First-principles data

Compound; Symmetry; System; Functional; Remark; Result; measured
CdZn2SSe2; P3m1; (11-20)-oriented surface, t_film = 8.1 Å; PBEsol+D3; doubtful: it includes the strain energy of another functional's geometry; E_surf 0.67 J/m²; -
monoclinic AlNbO4; C2/m; (001) surface, 6.2 Å film; PBE; -; "average distance from each atom to its closest neighbor 1.875 Å; slab thickness between the outermost nuclei 4.625 Å; shortest interatomic distance d_min 1.794 Å"; -
FeAl (iron monoaluminide); -; film, in (110) orientation,, t ≈ 8 Å, outermost Al atoms replaced with Ti; r²SCAN; doubtful; WF 4.98 eV; -
VWSi4; Cmmm; (010)-oriented surface, t_film = 15.6 Å; PBEsol; -; "average distance from each atom to its closest neighbor 2.533 Å; slab thickness between the outermost nuclei 14.10 Å; shortest interatomic distance d_min 2.486 Å"; -
BeZn3S4; P3m1; substitutional Cl on the S site (site 2 of 4), substitution level 1/16; r²SCAN; -; calculated highest occupied to lowest unoccupied eigenvalue gap 0.000 eV; -
perovskite CaNiH3; -; substitutional Mg on the Ca site, substitution level 1/8; SevenNet-0 (machine-learned potential); -; substitution energy E_sub 1.24 eV; -
In2Ga2As3Sb; Pm; -; PBE; -; "length of lattice vector a 7.037 Å; cell length b 4.267 Å; cell length c 7.503 Å"; -
TaNbN2; P31m; -; PBE; -; density of states within about 0.4 eV of the Fermi energy 0.122 states/eV per atom; -
Cd2SeTe; P3m1; (11-20) surface, 8.9 Å film; TPSS; doubtful: it includes the strain energy of another functional's geometry; E_surf 0.16 J/m²; -
Ga2AlN3; P63mc; substitutional Si on the Ga site (site 2 of 2), substitution level 1/16; LDA; -; "calculated widest gap in the density of states around E_F 2.310 eV; calculated highest occupied to lowest unoccupied eigenvalue gap 0.000 eV"; Ga2AlN3 (alloy, P63mc): band gap 4.09 eV (film, photoluminescence peak)
C15 CaAl2; Fd-3m; -; PBE+D4; -; density of states within about 0.4 eV of the Fermi energy 0.483 states/eV per atom; -
vacancy-ordered double perovskite rubidium hexachlorotellurate; -; (111)-oriented surface, t_film = 12.2 Å; HSE06@PBE; -; calculated min. direct gap 3.634 eV; -